Crystal  Space group  Case  observed  Functional  Remark  Result
ReSe₇TeW₃  P3m1  -  -  rVV10  -  formation enthalpy -0.30 eV/atom
Sb2Se2Te  R-3m  -  -  HSE06+D3  -  calculated smallest direct gap 0.880 eV
C$_{14}$H$_{24}$N$_2$NiO$_{15}$P$_4$  C2/c  at 1 GPa  C14H24N2NiO15P4 (C2/c) at ambient pressure: volume 9.56 Å³/atom (293 K, diffraction)  r²SCAN+rVV10  -  volume per atom 8.8 Å³ per atom
Ag$_2$Au$_2$Ga  Cmcm  -  -  SevenNet-l3i5 (machine-learned potential)  -  volume per atom 18.6 Å³ per atom
CuF$_2$  Pa$\bar{3}$  -  -  BEEF-vdW  -  total magnetic moment per atom 0.33 μB/atom
CGe$_2$Sn  P3m1  -  -  HSE  doubtful: it includes the strain energy of another functional's geometry  formation enthalpy 1.22 eV/atom
MnZnZr$_2$  P4/mmm  at 5 GPa  -  LDA  -  mean density of states in a window of roughly ±0.2 eV centred on E$_F$ 0.719 states/eV per atom; average Fermi velocity 3.759 10⁵ m/s
chalcopyrite N$_2$SnZn  -  -  -  RPA@r²SCAN  -  formation enthalpy -0.08 eV/atom
ordered NbS₀.₅Se₀.₅Te  P3m1, No. 156  -  -  rev-vdW-DF2  -  formation enthalpy -0.71 eV/atom
Ag$_2$Al$_6$IrNi  Amm2  -  -  PET-OMat-S (machine-learned potential)  -  volume per atom 15.1 Å³ per atom
CFe$_2$Ge$_2$YZr  Cm  -  -  r²SCAN  -  mean density of states in a window of roughly ±0.2 eV centred on E$_F$ 0.471 states/eV per atom
BeSc2SiN4  I-42m  -  -  LDA  -  directional harmonic mean hole mass ⟨1/m$_h$*⟩⁻¹ 1.793 m₀